ditantalum boride (Ta₂B) (I4/mcm, no. 140) by PET-OMat-S (machine-learned potential) → V/N 13.8 Å3/atom; vs lab value: volume 13.56 Å³/atom (diffraction)
ordered Sn₀.₅Ge₀.₅Te (Fd3̄m, no. 227) by LDA → V/N 27.9 Å3/atom
Ta3W2C5 (C2/m), on the lattice of Ta3Nb2C5 by rev-vdW-DF2 → density of states within about 0.2 eV of the Fermi energy 0.374 states/eV per atom
tantalum niobium vanadium nitride TaNbV₂N₄ (Pmm2, no. 25), +3% biaxial (001) strain at constant perpendicular cell length by r2SCAN (remark: doubtful) → density of states within about 0.2 eV of the Fermi energy 0.078 states/eV per atom
lanthanum orthotantalate (LaTaO₄) (P4̄m2, no. 115) by r2SCAN (remark: doubtful: it includes the strain energy of another functional's geometry) → formation energy from the elements -3.20 eV atom⁻¹
F2 Hf1 Te1 (P4/mmm, no. 123), (001) plane strained biaxially by -1% by B3LYP → calculated direct band gap 0.923 eV
nickel lead phosphide NiPb₃P₄ (I4̄2m, no. 121), (100) plane strained biaxially by +1% by LDA → V/N 23.7 Å3/atom
ordered Mg₀.₅Zn₀.₅O (P3m1, no. 156), (101̄0) plane strained biaxially by +1% by GLLB-SC (remark: doubtful) → reciprocal of the direction-averaged inverse hole effective mass 0.975 m_e
aluminium antimonide (AlSb) by PBE+D3(BJ) → electron band mass 0.34 m_e; vs lab value: electron mass 0.3 m_e (approximate)
GdW4Si2 (Pnnm) by PBE+U → V/N 18.2 Å3/atom
S1 Se1 Si1 (P3m1, no. 156), fixed GeSSe cell by PBE+D3(BJ) → reciprocal of the direction-averaged inverse hole effective mass 0.502 m_e, modulus of rigidity (Hill average) 25.55 GPa, polycrystalline Young's modulus (Hill) 59.69 GPa, elastic modulus C11 127.2 GPa, elastic modulus C12 27.08 GPa
rutile TiO2 (P42/mnm), +0.75% biaxial strain in the (001) plane by B3LYP → calculated direct band gap 3.642 eV; vs lab value: unstrained TiO2 (rutile, P42/mnm): smallest direct gap 3.2 eV